Simulation summary

When the (110) surface of InBi (space group F-43m) (14.5 Å film) is calculated with r2SCAN meta-GGA, the ionization energy is 4.3 eV.
When the (010) surface of In3Al2GaP3As3 (space group Cm) (12.3 Å film) is calculated with DFT-LDA, the ionization energy is 5.3 eV.
We ran DFT-LDA on a two-dimensional (2D) nanosheet of hexagonal WS2 (space group P6_3/mmc) (layer number N = 1) and found that its ionization energy is 5.9 eV. Experiment gives WS2 (R3m) an ionisation energy of 5.74 eV (film, 1 layer).
When the (110) surface plane of thortveitite-type Cd2As2O7 (film thickness 16.4 Å) is calculated with DFT-LDA, the ionization energy is 7.5 eV.
When the (010) surface of InGaAl2N4 (space group Cm) (8.1 Å film) is calculated with LAK, the ionization energy is 5.7 eV.
When a two-dimensional (2D) nanosheet of trigonal InGaS2 (space group P-3m1) (layer number N = 1) is calculated with PBEsol+D3 (remark: doubtful), the ionization energy is 6.0 eV.
We ran PBE+rVV10L on a sheet of 2H-WTe2 (space group P63/mmc) (2 layers) and found that its ionization energy is 4.7 eV.
We ran BLYP on the (110) surface of AlN (space group Fm-3m) (15.7 Å film) and found that its ionization energy is 4.3 eV. Experiment gives AlN (P63mc) an ionisation energy of 9.5 eV (air-exposed epitaxial film, unchanged after sputter and anneal, synchrotron ARUPS).
We ran DFT-LDA on the (11-20) surface plane of trigonal LaYO3 (space group P-3m1) (film thickness 5.6 Å) and found that its ionization energy is 4.1 eV.
We ran PBE+D3(BJ) on a sheet of Sn2NBr (space group Pmn21) (1 layer) and found that its ionization energy is 5.3 eV.
We ran r2SCAN meta-GGA on the (010) surface plane of monoclinic RbInBr4 (space group P2_1/c) (film thickness 7.2 Å) and found that its ionization energy is 6.8 eV.
When a two-dimensional (2D) nanosheet of Sn2MgCdO4 is calculated with GGA-PBEsol (remark: doubtful), the ionization energy is 5.4 eV.
When the (001) surface plane of rock-salt ZnO (space group Fm-3m) (film thickness 10.7 Å) is calculated with HSEsol, the ionization energy is 6.2 eV. When ZnO (P63mc) is measured, the ionisation energy is 8 eV (approximate).
When the (010) surface plane of monoclinic In2GaAsP2 (space group Cc) (film thickness 12.3 Å) is calculated with GGA-PBEsol, the ionization energy is 5.1 eV.
We ran HSE06 hybrid DFT on the (11-20) surface plane of trigonal Al2NP (space group P3m1) (film thickness 3.5 Å) and found that its ionization energy is 6.4 eV.
When the (110) surface plane of cubic RbBr (space group Pm-3m) (film thickness 11.2 Å) is calculated with RPBE, the ionization energy is 5.1 eV.
When the (110) surface of 3C-SiC (space group F-43m) (9.2 Å film, hydrogen-capped) is calculated with WC, the ionization energy is 5.1 eV.
When the (001) surface plane of orthorhombic BaSiN2 (space group Cmce) (film thickness 11.3 Å) is calculated with GGA-PBEsol, the ionization energy is 3.3 eV.
When a two-dimensional (2D) nanosheet of Mg4IBr7 is calculated with DFT-LDA, the ionization energy is 7.0 eV.
When the (010) surface plane of monoclinic MgZnO2 (space group Cm) (film thickness 6.6 Å) is calculated with optB88-vdW, the ionization energy is 5.7 eV.
When the (11-20) surface plane of trigonal InAlSbAs (space group P3m1) (film thickness 15.3 Å) is calculated with r2SCAN+D3(BJ)-ATM, the ionization energy is 5.1 eV.
We ran PBE+rVV10L on a sheet of W2MoTeS2Se3 (remark: doubtful) and found that its ionization energy is 5.4 eV.
We ran HSEsol on the (11-20) surface plane of trigonal In2AlP2As (space group P3m1) (film thickness 8.2 Å) and found that its ionization energy is 5.7 eV.
We ran PBEsol+D3(BJ) on the (11-20) surface of InGaSb2 (space group P3m1) (9.1 Å film) and found that its ionization energy is 4.8 eV.
When a sheet of InGa5Te5Se (space group Cm) (1 layer) is calculated with HSE06@PBE (remark: doubtful), the ionization energy is 5.5 eV.
We ran WC on the (100) surface plane of β-Ga2O3 (film thickness 6.0 Å) and found that its ionization energy is 7.3 eV.
We ran GGA-PBE on a neutral Te vacancy (next to 2 Bi and 1 Sb) in a sheet of BiSbSeTe2 (20-atom cell) (remark: doubtful) and found that its ionization energy is 4.7 eV.
When a two-dimensional (2D) nanosheet of monoclinic Ge2SSe (space group P2_1/m) (4 ML) is calculated with DFT-LDA, the ionization energy is 4.9 eV. Measurements on Ge2SSe (alloy, Pnma) find an ionisation energy of 5.6 eV (XPS).
We ran DFT-LDA on the (110) surface of antifluorite Na2Se (space group Fm-3m) (19.3 Å film) (remark: doubtful: the cell isn't fully relaxed) and found that its ionization energy is 4.8 eV.
We ran GGA-PBE on the (010) surface plane of orthorhombic HfZrO4 (space group Pmmn) (film thickness 5.4 Å) and found that its ionization energy is 4.9 eV.
When the (110) surface plane of orthorhombic Rb2Se3 (space group Cmc2_1) (film thickness 18.7 Å) is calculated with PBE+D3, the ionization energy is 3.6 eV.
When a two-dimensional (2D) nanosheet of α-SnO (space group P4/nmm) (2 ML) is calculated with r2SCAN meta-GGA, the ionization energy is 4.7 eV. Measurements on SnO (P4/nmm) find an ionisation energy of 4.65 eV (film, p-type, measured in air, photoelectron spectroscopy in air).